Thermal expansion at 300 K: theory against experiment

β-Al2TiO5. Experiment gives -1.9 10⁻⁶/K (polycrystal, 298 to 1273 K), 1 10⁻⁶/K (303 to 873 K, technical ceramic, not fully dense), 9.53 10⁻⁶/K (298 to 1273 K) and 9.7 10⁻⁶/K (mean). Calculations give 6.9 10⁻⁶/K with r²SCAN and 7 10⁻⁶/K with r²SCAN, quasi-harmonic to first order.

bixbyite Sc2O3. In the lab it is 6.6 10⁻⁶/K (293 K) and 7.6 10⁻⁶/K (293 to 1173 K). Calculations give 7 10⁻⁶/K with r²SCAN.

A15 V3Si. In the lab it is 8 10⁻⁶/K (293 to 893 K), 7.5 10⁻⁶/K (single crystal, 295 K) and 7.92 10⁻⁶/K (cubic). Calculations give 8.454 10⁻⁶/K with PET-OMAD-S (machine-learned potential) and 7.203 10⁻⁶/K with GGA-PBEsol.

zinc-blende CdTe (F-43m). In the lab it is 5.1 10⁻⁶/K (zincblende, 300 K). Calculations give 5.856 10⁻⁶/K with r²SCAN, 5.268 10⁻⁶/K with GGA-PBEsol, 4.4 10⁻⁶/K with r²SCAN+rVV10, quasi-harmonic to first order, 4.4 10⁻⁶/K with r²SCAN+rVV10 and 4.398 10⁻⁶/K with LDA.

rutile ZnF2 (P42/mnm). Measurements give 9.8 10⁻⁶/K. Calculations give 6.894 10⁻⁶/K with GGA-PBEsol.

pyrochlore La2Hf2O7 (Fd-3m). In the lab it is 8.76 10⁻⁶/K. Calculations give 9.6 10⁻⁶/K with r²SCAN, 8.6 10⁻⁶/K with r²SCAN+rVV10, 9 10⁻⁶/K with r²SCAN, quasi-harmonic to first order and 8.2 10⁻⁶/K with r²SCAN+rVV10, quasi-harmonic to first order.

NiAs-type CoSb (P63/mmc). Measurements give 12.5 10⁻⁶/K (300 K). Calculations give 9.287 10⁻⁶/K with PET-OMAD-S (machine-learned potential) and 9.877 10⁻⁶/K with GGA-PBEsol.

α-Fe2O3. Experiment gives 8 10⁻⁶/K (α), 9 10⁻⁶/K (hematite, 296 K), 12.31 10⁻⁶/K (α, 298 to 1273 K) and 12 10⁻⁶/K (hematite, 273 to 1273 K). Calculations give 8.3 10⁻⁶/K with r²SCAN and 8 10⁻⁶/K with r²SCAN, quasi-harmonic to first order.